Calculated properties

| Crystal | Symmetry | Theory | Average volume per atom [Å³/atom] | expt. |
|---|---|---|---|---|
| SrO2 | I4/mmm | HSE | 14 | volume = 13.76 Å³/atom (diffraction) |
| Cu$_{8}$Ga$_{7}$OsO$_{16}$ | P1, No. 1 | r²SCAN | 12 | - |